DFT results

According to SevenNet-l3i5 (machine-learned potential), tetragonal titanium vanadium carbide TiVC2 (#123) has a volume of 9.6 Å³ per atom. At the PET-MAD-S 1.6 (machine-learned potential) level, orthorhombic CN2Nb2Ta (#44) shows a volume of 11.0 Å³ per atom. According to rigid-ion Morse (force field), monoclinic GeO6SnZn2 (#12) has a volume of 11.5 Å³ per atom. According to PBE+D3(BJ), monoclinic titanium tin sulfide TiSnS4 (#10) has a volume of 20.4 Å³ per atom. According to PET-OMAD-S+D3(BJ) (machine-learned potential), orthorhombic Al4AsSb3 (#25) has a volume of 26.6 Å³ per atom. According to MACE-MPA-0+D3(BJ) (machine-learned potential), tetragonal cadmium selenide (#129) has a volume of 26.1 Å³ per atom. In experiments on CdSe (P63mc), the volume is 28.05 Å³/atom (diffraction). At the PBEsol level, CoNi3GeSi3 (Pm) shows a volume of 12.0 Å³ per atom. According to PBEsol, monoclinic Hg4SSeTe2 (#6) has a volume of 30.7 Å³ per atom. At the rev-vdW-DF2 level, GaS (R-3m) shows a volume of 21.8 Å³ per atom. Measurements on GaS (P63/mmc) find a volume of 21.57 Å³/atom (diffraction). According to rigid-ion Morse (force field), orthorhombic magnesium zinc oxide Mg2ZnO3 (#71) has a volume of 9.4 Å³ per atom. At the MACE-MPA-0 (machine-learned potential) level, rhombohedral Co-Cu compound CoCu3 (#166) shows a volume of 11.7 Å³ per atom. At the PBE+D3(BJ) level, 1T-platinum diselenide shows a volume of 19.8 Å³ per atom. As measured, it has a volume of 20.18 Å³/atom (diffraction).